Computed values

1. Co-Fe-Al compound Co2FeAl [Fm-3m, no. 225], Sn at the Al position (Sn_Al), sublattice concentration 1/8: r2SCAN+rVV10 (remark: doubtful) average DOS within approximately ±0.4 eV of the Fermi level 0.307 states/eV per atom, spin polarisation of the electronic states near the Fermi level 16.30 %
2. kesterite Cu2ZnGeTe4, P at the Cu position (P_Cu) (site 2 of 2), sublattice concentration 1/8: DFT-LDA calculated energy of the lowest unoccupied state relative to the highest occupied state 0.000 eV
3. Mo-Rh compound MoRh [P4/mmm, no. 123], (110) surface, thickness t = 9.6 Å: MS0 (remark: doubtful: it includes the strain energy of another functional's geometry) specific surface energy 3.20 J m⁻²
4. Mo-Ru-Ni compound Mo2Ru3Ni [P-6m2, no. 187]: HSE average DOS within approximately ±0.2 eV of the Fermi level 0.602 states/eV per atom, spin polarisation of the electronic states near the Fermi level -2.64 %, highest spin moment of any atom 0.941 μ_B
5. ordered SbSe0.5S1.5 [Cm, no. 8]: rVV10 calculated band gap Eg 0.91 eV
6. ordered AlP0.2Sb0.8 [I-4, no. 82], (100) surface, thickness t = 9.5 Å: HSE CBM depth below vacuum 4.38 eV
7. Y3GeC [Cmcm]: GGA-PBEsol average DOS within approximately ±0.4 eV of the Fermi level 0.763 states/eV per atom, G_VRH 48.83 GPa, Young's modulus (Voigt–Reuss–Hill average) 122.0 GPa, Poisson's ratio (Voigt–Reuss–Hill average) 0.249, aggregate compressional wave velocity VP 5.183 km s⁻¹, speed of sound (shear waves, polycrystal) 2.994 km s⁻¹
8. Ba-Sn-Bi compound BaSnBi2, thin film exposing the (001) face, thickness ≈ 9 Å, indices referred to the ordered cell, As substituted for the outermost Bi: rMS-RPBEl (remark: doubtful: the cells may differ in a second way, such as a distortion that only some of them made, so their differences needn't come from the stated change) average DOS within approximately ±0.2 eV of the Fermi level 0.568 states/eV per atom
9. Sr-Ir-Sn compound Sr2Ir2Sn [C2/c, no. 15], (010) surface, thickness t = 9.1 Å: r2SCAN+SOC workfunction 3.31 eV
10. Mo2WPt6CuNi2 [Cmmm]: EAM (force field) G_VRH 41.86 GPa, Young's modulus (Voigt–Reuss–Hill average) 117.1 GPa, maximum zone-centre vibrational frequency of the computational cell 211.0 cm⁻¹, enthalpy of mixing ΔH_mix from the Cmmm end members Mo2WPt6Cu3 and Mo2WPt6Ni3 0.934 meV per atom, Poisson's ratio (Voigt–Reuss–Hill average) 0.398, aggregate compressional wave velocity VP 3.861 km s⁻¹
11. sodium lithium copper fluoride NaLiCuF6 [P312, no. 149], (11-20) surface, thickness t = 5.0 Å: HSE03 highest spin moment of any atom 0.561 μ_B
12. Ti2Rh4Ni2B [I4/mmm]: GGA-PBEsol compression modulus 242 GPa
13. sodium tantalum sulfide Na3TaS4 [I-42m, no. 121], (100) surface, thickness t = 12.3 Å: HISS valence band maximum below the vacuum level 6.34 eV
14. ordered Sn0.8Ge0.2Te [I4, no. 79], (110) surface, thickness t = 13.9 Å: HSEsol (remark: doubtful: the k-mesh, or the interpolation on it, may be too coarse) calculated band gap Eg 1.20 eV
15. Bi2OS2 [C2/m]: HSE calculated band gap Eg 2.14 eV [experiment: Bi2OS2 (tetragonal layered, CeOBiS2 type, P4/nmm): band gap 0.99 eV (powder, diffuse reflectance)]
16. Ac2S2Te [P-3m1, no. 164], (10-11) surface, thickness t = 11.1 Å: r2SCAN+SOC specific surface energy 0.92 J m⁻²
17. ZrTaNb6 [Amm2]: MACE-MPA-0 (machine-learned potential) cell volume per atom 18.8 Å³/atom
18. calcium indium fluoride CaInF6 [Fm-3m, no. 225], (001) surface, thickness t = 12.9 Å: r²SCAN mean nearest-neighbour (NN) spacing 2.086 Å, height difference between the highest and lowest nuclei in the film 12.78 Å, closest atom–atom distance 2.058 Å
19. Ti-Mo-Al compound Ti2MoAl5 [P4/mmm, no. 123]: r2SCAN+SOC average DOS within approximately ±0.4 eV of the Fermi level 0.609 states/eV per atom
20. Fe-Mn-Co-Pt compound FeMn2Co3Pt4 [Amm2, no. 38]: GGA-PBEsol ρ_calc 14.25 g/cm3, mean nearest-neighbour (NN) spacing 2.486 Å, a-axis length 4.309 Å, b 2.788 Å, c-axis lattice parameter 21.78 Å, mean bond length at the Co site for 12-fold coordination 2.626 Å
21. barium cobalt germanide BaCo2Ge2 [I4/mmm, no. 139], (100) surface, thickness t = 4.0 Å: MS0 (remark: doubtful: it includes the strain energy of another functional's geometry) specific surface energy 1.14 J m⁻²
22. tin titanium telluride Sn3TiTe8 [R-3m, no. 166]: rev-vdW-DF2 average DOS within approximately ±0.4 eV of the Fermi level 0.679 states/eV per atom
23. Mg-Rh compound Mg2Rh [I4/mmm, no. 139], (110) surface, thickness t = 4.5 Å: r²SCAN workfunction 3.98 eV
24. gadolinium copper germanide GdCu2Ge2 [I4/mmm, no. 139], (100) surface, thickness t = 4.0 Å: GGA-PBEsol mean nearest-neighbour (NN) spacing 2.501 Å, height difference between the highest and lowest nuclei in the film 2.486 Å, closest atom–atom distance 2.392 Å